Simulation summary

Within PBEsol, a freestanding sheet of WNbS₄ (Cm, #8) (1 layer thick) is found to have an electronic DOS in a window of about ±0.2 eV centered on the Fermi energy of 0.470 states/eV per atom.
A (11-20) film of NbN (about 9 Å thick, with Hf for the outermost Nb) was studied in PBEsol, where its electronic DOS in a window of about ±0.2 eV centered on the Fermi energy equals 0.535 states/eV per atom.
Within LDA, the (010) surface plane of NiCoSi₂ (Pmc2₁, #26) (d_slab = 5.8 Å) is found to have an electronic DOS in a window of about ±0.2 eV centered on the Fermi energy of 0.755 states/eV per atom.
The (110) surface of B2 RuAl (Pm-3m) (12.5 Å film) was studied in revPBE, where its electronic DOS in a window of about ±0.2 eV centered on the Fermi energy equals 0.891 states/eV per atom.
Within r2SCAN, the (100) surface plane of rutile VO₂ (d_slab = 9.1 Å) is found to have an electronic DOS in a window of about ±0.2 eV centered on the Fermi energy of 0.369 states/eV per atom, a spin polarization P close to the Fermi level of 100 % and a highest spin moment of any atom of 1.455 μ_B.
MoN (I4/mmm, #139) was studied in PBE, where its electronic DOS in a window of about ±0.2 eV centered on the Fermi energy equals 0.502 states/eV per atom.
A (112̄0) thin film of Ag (around 7 angstroms thick, outermost silver swapped out for gold) was studied in PBEsol (remark: doubtful: the k-mesh, or the interpolation on it, may be too coarse), where its electronic DOS in a window of about ±0.2 eV centered on the Fermi energy equals 0.259 states/eV per atom.
The (101̄0) surface plane of Al₃Ba₃SiGe₂ (R32, #155) (d_slab = 8.7 Å) was studied in PBEsol, where its electronic DOS in a window of about ±0.2 eV centered on the Fermi energy equals 0.581 states/eV per atom.
The (112̄0) surface plane of Ni₄Pt₂Fe (R3̄m, #166) (d_slab = 6.6 Å) was studied in PBE, where its electronic DOS in a window of about ±0.2 eV centered on the Fermi energy equals 1.454 states/eV per atom, its spin polarization P close to the Fermi level equals -74.79 % and its highest spin moment of any atom equals 3.111 μ_B.
CoRh (P6̄m2, #187) was studied in RPBE, where its electronic DOS in a window of about ±0.2 eV centered on the Fermi energy equals 1.086 states/eV per atom, its ⟨vF⟩ equals 3.633 10⁵ m/s, its spin polarization P close to the Fermi level equals -26.07 % and its highest spin moment of any atom equals 1.974 μ_B.
The (001) surface plane of orthorhombic Mo₂C (d_slab = 7.8 Å) was studied in PBEsol, where its electronic DOS in a window of about ±0.2 eV centered on the Fermi energy equals 0.757 states/eV per atom.
Within PBEsol, the (001) surface plane of Ta₃Hf₂ (C2/m, #12) (d_slab = 8.7 Å) is found to have an electronic DOS in a window of about ±0.2 eV centered on the Fermi energy of 1.195 states/eV per atom.
Within r2SCAN, C40 VSi₂ is found to have an electronic DOS in a window of about ±0.2 eV centered on the Fermi energy of 0.551 states/eV per atom.
CuCoCr (Imm2, #44) was studied in PBEsol, where its electronic DOS in a window of about ±0.2 eV centered on the Fermi energy equals 0.941 states/eV per atom and its ⟨vF⟩ equals 2.497 10⁵ m/s.
As measured, Pt3Mn (Pm-3m) has an ordered moment of 3.6 μB (for Mn). L12 Pt₃Mn was studied in PBE, where its electronic DOS in a window of about ±0.2 eV centered on the Fermi energy equals 0.783 states/eV per atom, its ⟨vF⟩ equals 4.202 10⁵ m/s, its spin polarization P close to the Fermi level equals 26.64 % and its highest spin moment of any atom equals 3.698 μ_B.
The (010) surface plane of Al₃Cu₂Ir (Cmmm, #65) (d_slab = 6.3 Å) was studied in r2SCAN, where its electronic DOS in a window of about ±0.2 eV centered on the Fermi energy equals 0.323 states/eV per atom.
Within WC, a (001) thin film of HgNa (ca. 8 Å thick) is found to have an electronic DOS in a window of about ±0.2 eV centered on the Fermi energy of 0.445 states/eV per atom.
Within PBE, the (001) surface plane of Mo₅W₂ (C2/m, #12) (d_slab = 5.2 Å) is found to have an electronic DOS in a window of about ±0.2 eV centered on the Fermi energy of 1.227 states/eV per atom.
CoCu (P63/mmc) was studied in PBEsol, where its electronic DOS in a window of about ±0.2 eV centered on the Fermi energy equals 0.993 states/eV per atom, its ⟨vF⟩ equals 3.145 10⁵ m/s, its spin polarization P close to the Fermi level equals -66.49 %, its highest spin moment of any atom equals 1.612 μ_B, its shear modulus (VRH average) equals 74.96 GPa and its E_Hill equals 199.6 GPa.
Hf₂P₃I₃ (Pm, #6) was studied in r2SCAN, where its electronic DOS in a window of about ±0.2 eV centered on the Fermi energy equals 0.164 states/eV per atom.
A (001) thin film of NiHf (around 10 angstroms thick, outermost hafnium swapped out for titanium) was studied in PBE, where its electronic DOS in a window of about ±0.2 eV centered on the Fermi energy equals 0.966 states/eV per atom.
Within PBEsol, HfZrC2 (P4/mmm) is found to have an electronic DOS in a window of about ±0.2 eV centered on the Fermi energy of 0.141 states/eV per atom.
Within WC, a (110) thin film of FeNi (ca. 10 Å thick) is found to have an electronic DOS in a window of about ±0.2 eV centered on the Fermi energy of 0.814 states/eV per atom and a highest spin moment of any atom of 2.984 μ_B.
A (001) thin film of Te (around 10 angstroms thick, outermost tellurium swapped out for selenium) was studied in r2SCAN (remark: doubtful), where its electronic DOS in a window of about ±0.2 eV centered on the Fermi energy equals 0.717 states/eV per atom.